{"formula": "Bi2Te2S", "sg": "C2/m", "xc": "HSE06+D3(BJ)", "atomic volume [Å³ per atom]": 29.5, "experimental value": "Bi2Te2S (R-3m): volume = 32.29 Å³/atom (diffraction)"}
{"formula": "orthorhombic Nb3Ru4Al", "sg": "Cmmm", "xc": "HSE12", "remark": "doubtful: the k-mesh, or the interpolation on it, may be too coarse", "electronic density of states near the Fermi level (within about 0.2 eV) [states/eV per atom]": 0.384}
{"formula": "TiPtPd2", "sg": "P4/mmm", "xc": "vdW-DF2", "remark": "without LO-TO splitting", "maximum zone-center phonon frequency (no LO-TO splitting) [cm⁻¹]": 184}
{"formula": "tetragonal TaNi6Sn", "sg": "P4/mmm", "xc": "r2SCAN+rVV10", "atomic volume [Å³ per atom]": 12.2}
{"formula": "wurtzite AlN", "sg": "P63mc", "case": "-1% [0001] uniaxial strain", "xc": "MEAM (force field)", "strain energy [meV per atom]": 0.765, "tension-positive uniaxial stress [GPa]": -2.319}
{"formula": "Zr3Se2S", "sg": "R32", "xc": "PET-OMAD-S (machine-learned potential)", "v_t (polycrystal) [km s⁻¹]": 3.476, "elastic-constant Debye temperature T_D [K]": 431.9}
{"formula": "geikielite (MgTiO3)", "sg": "R-3", "xc": "PBEsol+DMFT", "largest paramagnetic-state d-shell local moment at long times [μB]": 0.020, "largest instantaneous d-shell magnetic moment [μB]": 1.169}
{"formula": "hexagonal TiN", "sg": "P63/mmc", "case": "initial symmetry P63/mmc", "xc": "DFT (PBEsol)", "phonon resistivity ρ_ph perpendicular to c at T = 300 K [μΩ-cm]": 23.45, "c-axis electron-phonon resistivity at 300 K [μΩ-cm]": 11.45, "dimensionless electron–phonon coupling λ_el-ph": 0.698, "mean free path l_e of conduction electrons at 300 K [nm]": 5.429, "experimental value": "TiN (face-centred cubic, Fm-3m): resistivity = 21.7 μΩ cm; TiN (fcc, Fm-3m): resistivity = 21.7 μΩ cm (293 K)"}